Simulation summary

[PBE] AuGaPAs in Pmm2: volume per atom = 22.9 Å³/atom
[PBE] La2C3 in I-43d, ε_[111] = -0.5%, uniaxial (remark: doubtful: the cells may differ in a second way, such as a distortion that only some of them made, so their differences needn't come from the stated change): a = 8.828 Å, ρ_calc = 6.061 g cm⁻³, average nearest-neighbour interatomic distance = 1.874 Å, average lateral strain = 0.423 % [measured: unstrained La2C3 (I-43d): a = 8.79 Å (5 K, neutron powder diffraction), density = 6.079 g/cm³ (X-ray density)]
[r2SCAN+rVV10] ReAsF in P-6m2, pressure: 1 GPa: DOS within ~0.2 eV of E_F = 0.666 states/eV per atom
[PBEsol] Mn3Co3GaGe in P4mm: heat of formation = -0.09 eV/atom
[PBE] ordered AlSb0.75As0.25 in Amm2, (001)-plane biaxial strain: +1.6%, cell clamped out of plane: lowest q = 0 optical phonon frequency ν_opt (minus sign if imaginary) = 54.57 cm^-1
[PBEsol] ordered In0.5Ga0.5N in P-4m2, under biaxial strain of -1% in the (001) plane (remark: without LO-TO splitting): highest-frequency Γ mode without LO–TO splitting = 624 cm^-1
[PBE] V3Mn3Sn2 in Pm (remark: doubtful): calculated band gap = 0.00 eV
[SevenNet-l3i5 (machine-learned potential)] AgMo3 in Cmmm (remark: without LO-TO splitting): highest-frequency Γ mode without LO–TO splitting = 216 cm^-1
[PBEsol] Li3Bi in P63/mmc (remark: doubtful): static relative permittivity = 14.3
[GLLB-SC] SnSi4Ge5 in I-4, +2% uniaxial strain along [100]: direction-averaged hole mass m_h (harmonic mean) = 0.139 m_0
[PET-OMAD-S+D3(BJ) (machine-learned potential)] cubic Ag2O: volume per atom = 16.9 Å³/atom [measured: volume = 17.50 Å³/atom (diffraction)]
[non-SCC DFTB+LJ (tight binding)] h-BN in P6_3/mmc, under biaxial strain of -0.5% in the (0001) plane: electron band mass = 0.56 m_0
[r2SCAN] Nb2WVO8 in Pmmm: net spin moment = 0.25 μ_B/atom
[PBEsol] tetragonal CsO2 in I4/mmm, pressure: 2 GPa: DOS within ~0.2 eV of E_F = 1.998 states/eV per atom, avg. Fermi velocity v_F = 1.097 10⁵ m/s
[PBE0] CdHgSTe in P3m1, ε_[0001] = +1%, uniaxial: calculated band gap = 0.53 eV
[PBEsol] HfSnO4 in P2/c: direction-averaged hole mass m_h (harmonic mean) = 2.078 m_0
[MACE-MPA-0 (machine-learned potential)] SrGa2Se4 in Cccm, under biaxial strain of +2.4% in the (010) plane: volume per atom = 28.8 Å³/atom
[PBE] Ti2SiGe in P2/m, -1.2% uniaxial strain along [100]: lowest q = 0 optical phonon frequency ν_opt (minus sign if imaginary) = 91.10 cm^-1
[PBE] PbSnSeTe in R3m, pressure: 3 GPa: volume per atom = 29.9 Å³/atom
[PBEsol] Pt3Au in Cmmm: heat of formation = 0.04 eV/atom
[RPBE] RuNiCu in I4mm, +1.5% uniaxial strain along [100]: DOS within ~0.2 eV of E_F = 1.308 states/eV per atom, avg. Fermi velocity v_F = 2.702 10⁵ m/s
[PET-OMat-S (machine-learned potential)] Hf2ZrMoN4 in P3m1, (0001)-plane biaxial strain: +2%, cell clamped out of plane: energy relative to the unstrained structure = 13.67 meV atom⁻¹, ⟨σ_∥⟩ (tension positive) = 8.795 GPa
[r2SCAN] CdH2O2, sheet: electron band mass = 0.45 m_0
[PBE] delafossite LaCuO2, (0001)-plane biaxial strain: +1.5%, cell clamped out of plane: energy relative to the unstrained structure = 5.371 meV atom⁻¹, ⟨σ_∥⟩ (tension positive) = 3.015 GPa